[HISS] Ti4Ru2NiAl9 (P4mm), ε_[001] = +2%, uniaxial: computed bandgap = 0.00 eV
[evGW0@r2SCAN] C2F4 (TFE) (P21/c), 4 GPa: computed bandgap = 9.66 eV
[HSE06 hybrid DFT] Fe6Cu3PdNi2 (P4/mmm): computed bandgap = 0.00 eV
[HSE06+D3] C14H8Se2 (P21/c), at 1.5 GPa: computed bandgap = 3.08 eV
[DD-RSH-CAM] TaVP2O10 (P4mm), at 6 GPa: computed bandgap = 4.26 eV
[GW (G₀W₀@HSE06)] Nb2O5 (niobium(V) oxide) (P-1): computed bandgap = 4.67 eV; vs measured: Nb2O5 (phase not stated): band gap 3.4 eV (approximate)
[PBEsol+DMFT] ordered Cu2NiSi0.5Ge0.5O5 (Cm), ε_[001] = +2.25%, uniaxial: computed bandgap = 3.35 eV
[HSE06 hybrid DFT] hexagonal lanthana, sheared by +3.6% between the [0001] and [1-100] axes: computed bandgap = 5.28 eV; vs measured: unstrained La2O3 (P-3m1): band gap 5.4 eV (single crystal, optical absorption edge)
[HSE12] Pd6CuAl2 (Fmmm): computed bandgap = 0.00 eV
[GW (G₀W₀@PBE)] wurtzite aluminum arsenide (P63mc), ε_[0001] = +2%, uniaxial: computed bandgap = 2.16 eV; vs measured: unstrained AlAs (phase not stated): band gap 2.24 eV (4 K)
[r2SCAN meta-GGA] monoclinic indium niobate, ε_[100] = +0.8%, uniaxial: computed bandgap = 3.72 eV
[DD-RSH-CAM] antiperovskite Li3SeH: computed bandgap = 5.06 eV
[DFT-LDA] In2CuTiS4 (Amm2), fixed In2CuMnS4 cell: computed bandgap = 0.00 eV
[HSE06 hybrid DFT] Pd3Au2AgIn2 (R3m): computed bandgap = 0.00 eV
[rVV10] C8H18N2Te4 (C2/m), 1 GPa: computed bandgap = 0.42 eV
[r2SCAN meta-GGA] MnNbO3 (R-3c), ferromagnetic order: computed bandgap = 0.00 eV
[WC] Ca4Cu4TeSSe4 (P-1): computed bandgap = 0.79 eV
[HSE06 hybrid DFT] ordered La4PtSeTe0.5S1.5 (C2/m), (100) biaxial strain, ε = -1.5%: computed bandgap = 0.00 eV
[r2SCAN meta-GGA] TiMn4Al (F-43m), (111) biaxial strain, ε = -4.5%: computed bandgap = 0.00 eV
[HSE06 hybrid DFT] HfVPtS6 (Cm): computed bandgap = 0.92 eV
[TPSS] Li2BaNb2O7 (I4/mmm): computed bandgap = 1.67 eV
[DFT-LDA] BaSbAsO6 (P312): computed bandgap = 3.30 eV
[AM05] TiMo2Cu (P4mm): computed bandgap = 0.00 eV
[DFT (PBEsol)] NbRuFeIn (F-43m), (001) biaxial strain, ε = +3%: computed bandgap = 0.00 eV